Task: estimate the r2SCAN result for monoclinic AgMg5Se6 [C2/m, #12].
Answer: mean interband ε2 from 800 to 2500 nm 5.2

Task: estimate the r2SCAN result for ScV2Ru5B2 [Cmmm].
Answer: field gradient Vzz (Sc) -2.45 ×10²¹ V/m², field gradient's asymmetry (Sc) 0.87, quadrupole coupling size (Sc) 13.0 MHz and highest NQR line (Sc) 2.57 MHz

Task: estimate the r2SCAN result for tetragonal Mg2Cu [I4/mcm, #140].
Answer: volume 18 Å³ per atom
In the lab, Mg2Cu (Fddd) shows a volume of 18.22 Å³/atom (diffraction).

Task: estimate the r2SCAN result for orthorhombic GaTa2V2Se8 [Imm2, #44].
Answer: effective density of valence states at 300 K 2.5e+20 per cm³, distance to the next valence band of its spin 0.00 eV and distance to the valence top of the other spin 0.16 eV

Q: What does r2SCAN+rVV10 give for C10H14CoN8O2 [C2/m]?
A: The hole mass (along b) is 8.9 m_e and the hole mass (along a) is 24 m_e.

Q: What does r2SCAN give for orthorhombic Mo5Rh6Pd [Immm, #71]?
A: The nearest neighbours (Mo–Rh) is 2.68 Å and the nearest neighbours (Rh–Pd) is 2.75 Å.

Q: What does r2SCAN+rVV10 give for monoclinic NaOsBr5 [C2/c, #15]?
A: The sizes of spin moments (with spin-orbit coupling, Os) is 1.09 μB.

Q: What does r2SCAN give for hexagonal Mn3Pt [P6_3/mmc, #194]?
A: The permittivity at 633 nm (ε1) is 4.2 and the permittivity at 633 nm (ε2) is 23.